At the rSCAN level, Al4NbY (space group F-43m) shows a volume of 18 Å³/atom.

At the HISS level, Cd2KCsAs2 (space group C2/m) shows a volume of 33 Å³/atom.

According to HSE06 hybrid DFT, BaPdO3 (space group P6322) (on the lattice of CaPdO3) has a mean distance to the nearest neighbour of 2.040 Å and a mean distance from the Ba site to its 6 nearest neighbours of 2.429 Å.

According to DFT (PBEsol), Fr2RhF5 (space group P4/mmm) (-2% biaxial strain in the (001) plane) has a density of states within about 0.2 eV of the Fermi level of 0.800 states/eV per atom, a spin polarisation near the Fermi level of -24.43 %, a largest spin moment on one atom of 0.140 μB, an energy relative to the unstrained cell of 2.194 meV/atom and a mean in-plane stress, positive in tension of -0.792 GPa.

At the DFT (PBEsol) level, In5N2PAs2 (space group R3m) shows a volume of 22 Å³/atom.

According to DFT-LDA, CaMg6La (space group P-6m2) (remark: doubtful: it includes the strain energy of another functional's geometry) has a formation energy of -0.1 eV/atom.

According to r2SCAN meta-GGA, Al2GaP3 (space group Imm2) (under 2 GPa) has a lattice constant a of 3.840 Å, a lattice constant b of 11.51 Å, a lattice constant c of 5.423 Å, a density of 3.000 g/cm³, a mean distance to the nearest neighbour of 2.350 Å and a shortest distance from P to its first shell of neighbours of 2.350 Å.

At the DSH level, Al3GaN4 (space group P3m1) (uniaxial strain ε = +1.5% along [0001]) shows a computed smallest direct gap of 5.205 eV. As measured, Al0.75Ga0.25N (alloy, wurtzite, P63mc) has a band gap of 5.25 eV (film, 300 K, deep-UV photoluminescence).

At the DFT (PBEsol) level, SnCu3 (space group Pm-3m) shows a resistivity at 300 K of 6 μΩ cm. Experiment gives SnCu3 (Cmcm) a resistivity of 8.93 μΩ cm (polycrystal, 295 K, van der Pauw).

At the DFT (PBEsol) level, ThCaRb2O4 (space group P2/m) shows a static dielectric constant of 14.

At the PBEsol+D3(BJ) level, PbAg2Te3 (space group Imm2) (remark: doubtful: it includes the strain energy of another functional's geometry) shows a formation energy of 0.1 eV/atom.

At the r2SCAN meta-GGA level, In3AgLa (space group I4mm) shows a density of states within about 0.2 eV of the Fermi level of 0.263 states/eV per atom, a Drude plasma energy (mean over directions) of 3.597 eV, a Drude plasma energy (in the basal plane) of 4.169 eV, a Drude plasma energy (along c) of 2.013 eV, a resistivity times mean free path, ρλ (mean over directions) of 31.11 10⁻¹⁶ Ω m² and a resistivity times mean free path, ρλ (in the basal plane) of 24.30 10⁻¹⁶ Ω m².

According to HSE06 hybrid DFT, CaBa2Br6 (space group R-3m) has a computed smallest direct gap of 5.333 eV.

At the MACE-MPA-0 (machine-learned potential) level, SnCu5 (space group R32) shows a lowest optical phonon at the zone centre (negative if imaginary) of 79.17 cm⁻¹.

At the SevenNet-0 (machine-learned potential) level, Al3BAs4 (space group Pmm2) shows a volume of 21 Å³/atom.

According to r2SCAN meta-GGA, Li2GeSe2Te (space group Imm2) (+3% biaxial strain parallel to (001)) has a volume of 26 Å³/atom.

According to DFT-LDA, Co3Fe2Mn (space group P4/mmm) (+1.2% biaxial strain parallel to (110)) has a density of states within about 0.2 eV of the Fermi level of 0.337 states/eV per atom, a spin polarisation near the Fermi level of 14.43 % and a largest spin moment on one atom of 3.379 μB.

At the PET-OMAD-S (machine-learned potential) level, SrInP (space group P3m1) shows a formation energy of -0.7 eV/atom.

At the r2SCAN meta-GGA level, Rb2SeBr4 (space group I4/mmm) (+1% biaxial strain parallel to (110)) shows an energy relative to the unstrained cell of 0.442 meV/atom and a mean in-plane stress, positive in tension of 0.180 GPa.

At the PET-OMAD-S (machine-learned potential) level, GaInSeS (space group Pm) shows a volume of 28 Å³/atom.

At the SevenNet-l3i5 (machine-learned potential) level, Sn2Ge3 (space group Imm2) shows a bulk modulus of 54 GPa.

At the DFT (PBEsol) level, Al3GaInP5 (space group Imm2) (-0.5% biaxial strain parallel to (001)) shows a volume of 21 Å³/atom.

According to r2SCAN meta-GGA, ZrSi3CGe3 (space group R3m) has a density of states within about 0.2 eV of the Fermi level of 0.067 states/eV per atom.

At the r2SCAN meta-GGA level, MoWO6 (space group R3m) (uniaxial strain ε = +2% along [0001]) shows a computed smallest direct gap of 2.444 eV.